First-principles data

1. Cu3Mg2S4Te (R3m), uniaxial strain ∥ [0001]: -3%: PET-OMat-S (machine-learned potential) (remark: without LO-TO splitting) top zone-centre optical mode 400 1/cm
2. inverse Heusler CoFe2Si, +0.75% equibiaxial strain in (001): hybrid DFT (HSE06) (remark: doubtful: the run may have ended in a false, metastable or unconverged electronic or spin state; without LO-TO splitting) top zone-centre optical mode 341 1/cm
3. Ca2CdIBr5 (Cm), +2.4% uniaxial strain along [010], other dimensions held: r2SCAN+D3(BJ) (remark: without LO-TO splitting) top zone-centre optical mode 232 1/cm
4. TlCr2 (I4/mmm): DFT (r2SCAN) (remark: without LO-TO splitting) top zone-centre optical mode 342 1/cm
5. AgAlO2 (P63/mmc), -0.75% biaxial strain in the (11-20) plane: r2SCAN+D3(BJ) (remark: without LO-TO splitting) top zone-centre optical mode 827 1/cm; vs measured: unstrained AgAlO2 (3-layer polytype, R-3m): highest zone-centre phonon 711 cm⁻¹ (powder, Raman)
6. Pd2PtIn (P4/mmm): DFT (PBEsol) (remark: without LO-TO splitting) top zone-centre optical mode 200 1/cm
7. magnesium gallium selenide (MgGa2Se4) (R-3m), keeping the MgAl2Se4 lattice: PET-OMat-S+D3(BJ) (machine-learned potential) (remark: without LO-TO splitting) top zone-centre optical mode 317 1/cm
8. AlV3 (P4/mmm), -2.4% equibiaxial strain in (100): WC (remark: without LO-TO splitting) top zone-centre optical mode 351 1/cm
9. KIBr2 (P63/mmc): vdW-DF3-opt1 (remark: without LO-TO splitting) top zone-centre optical mode 209 1/cm
10. vanadium aluminum carbide MAX phase (P63/mmc), uniaxial strain ∥ [1-100]: +4.5%: DFT (r2SCAN) (remark: without LO-TO splitting) top zone-centre optical mode 705 1/cm
11. niobium pentoxide (Nb2O5) (C2/m), uniaxial strain ∥ [100]: +1.6%, transverse dimensions constant: DFT (PBEsol) (remark: without LO-TO splitting) top zone-centre optical mode 935 1/cm; vs measured: unstrained Nb2O5 (N, C2/m): highest zone-centre phonon 995 cm⁻¹ (298 K)
12. Zn2LaBaSi2 (P-3m1), -2% equibiaxial strain in (0001): DFT (r2SCAN) (remark: without LO-TO splitting) top zone-centre optical mode 325 1/cm
13. HgZnSTe (Pmm2): PET-OMAD-S (machine-learned potential) (remark: without LO-TO splitting) top zone-centre optical mode 271 1/cm
14. Hf2GeTiO8 (Cmm2): DFT (PBEsol) (remark: without LO-TO splitting) top zone-centre optical mode 798 1/cm
15. PtAu3 (C2/m), +1.2% biaxial strain in the (001) plane: EAM (force field) (remark: without LO-TO splitting) top zone-centre optical mode 135 1/cm
16. AlTi4O2S (P-6m2): HSE12s (remark: without LO-TO splitting) top zone-centre optical mode 487 1/cm
17. titanium monoxide (TiO) (P-62m), +3% equibiaxial strain in (0001): DFT (r2SCAN) (remark: without LO-TO splitting) top zone-centre optical mode 539 1/cm
18. tetragonal zircon bismuth vanadate (I41/amd), uniaxial strain ∥ [100]: +0.8%: DFT (PBEsol) (remark: without LO-TO splitting) top zone-centre optical mode 859 1/cm; vs measured: unstrained BiVO4 (I41/amd): highest zone-centre phonon 858 cm⁻¹ (Raman)
19. Rb4Ta3NbO12 (Im-3m): DFT (PBEsol) (remark: without LO-TO splitting) top zone-centre optical mode 832 1/cm
20. Hg2Cd4Se2TeS3 (C2): DFT (PBEsol) (remark: without LO-TO splitting) top zone-centre optical mode 269 1/cm
21. K2NiF4-type dicalcium silicate, (100)-plane biaxial strain: +2%, cell clamped out of plane: PET-OMat-S (machine-learned potential) (remark: without LO-TO splitting) top zone-centre optical mode 688 1/cm
22. Ga5As4Sb (I-4m2): PET-OMat-S (machine-learned potential) (remark: without LO-TO splitting) top zone-centre optical mode 255 1/cm
23. Au4Pd6LaCa (Immm): DFT (r2SCAN) (remark: without LO-TO splitting) top zone-centre optical mode 241 1/cm
24. MgPb2S2Se (P-3m1): DFT (PBEsol) (remark: without LO-TO splitting) top zone-centre optical mode 245 1/cm
25. SnSb2Te4 (R-3m), -1.2% equibiaxial strain in (0001): BEEF-vdW (remark: without LO-TO splitting) top zone-centre optical mode 161 1/cm; vs measured: unstrained SnSb2Te4 (rhombohedral septuple-layer, R-3m): highest zone-centre phonon 162.4 cm⁻¹ (single crystal, 300 K, Raman)
26. Ca2Ba2As2O (I4/mmm): DFT (PBEsol) (remark: without LO-TO splitting) top zone-centre optical mode 326 1/cm
27. Mg4Zn3Ga (P4/mmm): DFT (PBEsol) (remark: without LO-TO splitting) top zone-centre optical mode 235 1/cm
28. Hg3CdSTe3 (Amm2), (001)-plane biaxial strain: +1.6%, cell clamped out of plane: Stillinger-Weber (force field) (remark: without LO-TO splitting) top zone-centre optical mode 326 1/cm
29. MoHfGe (Pnma), uniaxial strain ∥ [010]: +1%: DFT (r2SCAN) (remark: without LO-TO splitting) top zone-centre optical mode 308 1/cm
30. HZnOF (Pnma), [100], [010] shear strain component = +1.5%: PET-OMat-S (machine-learned potential) (remark: without LO-TO splitting) top zone-centre optical mode 3532 1/cm
31. Ag2SrS2 (I41/amd), uniaxial strain ∥ [110]: -1%: PET-OMat-S (machine-learned potential) (remark: without LO-TO splitting) top zone-centre optical mode 329 1/cm
32. YMgNO (Pmc21): DFT (r2SCAN) (remark: without LO-TO splitting) top zone-centre optical mode 538 1/cm